TbCrO4 (I41/amd): theory against experiment

Volume. Calculations give 13.28 Å³/atom with r²SCAN+U, 13.17 Å³/atom with r²SCAN+rVV10, 13.26 Å³/atom with HSE06, 13.62 Å³/atom with PBE and 13.26 Å³/atom with r²SCAN. Experiment gives 13.48 Å³/atom (diffraction).